Q: What does PBEsol give for HfCrIr6 (P4/mmm)?
A: The lowest optical phonon at the zone centre (negative if imaginary) is 79.04 cm⁻¹.

Task: estimate the rVV10 result for C<sub>3</sub>H<sub>3</sub>ClN<sub>2</sub>O<sub>3</sub> (P2<sub>1</sub>/m).
Answer: lowest optical phonon at the zone centre (negative if imaginary) 35.46 cm⁻¹

Q: What does PBEsol give for KSrCO<sub>3</sub>F (P-6m2) (under biaxial strain of -1% in the (0001) plane)?
A: The lowest optical phonon at the zone centre (negative if imaginary) is 70.64 cm⁻¹, the mean electronic relative permittivity is 2.387, the long-wavelength refractive index (mean over directions) is 1.545 and the birefringence (extraordinary less ordinary index) is -0.123.
As measured, unstrained KSrCO3F (P-6m2) has a size of the birefringence of 0.1049 (at 1064 nm, refractive indices measured at five wavelengths).

Q: What does PBEsol give for Mn<sub>5</sub>Pt (P-62m)?
A: The lowest optical phonon at the zone centre (negative if imaginary) is 171.9 cm⁻¹.

Task: estimate the SevenNet-0 (machine-learned potential) result for Y<sub>3</sub>Co<sub>7</sub>Ir<sub>2</sub> (R-3m).
Answer: lowest optical phonon at the zone centre (negative if imaginary) 52.91 cm⁻¹

Q: What does rVV10 give for C<sub>20</sub>F<sub>18</sub>N<sub>4</sub> (P-1)?
A: The lowest optical phonon at the zone centre (negative if imaginary) is 33.70 cm⁻¹.

Q: What does r²SCAN give for Au<sub>2</sub>Pb (Fd-3m) (under biaxial strain of -1% in the (001) plane)?
A: The lowest optical phonon at the zone centre (negative if imaginary) is -26.73 cm⁻¹.

Task: estimate the HSE06 result for Cu<sub>5</sub>WSi<sub>4</sub> (P4/mmm).
Answer: lowest optical phonon at the zone centre (negative if imaginary) 50.03 cm⁻¹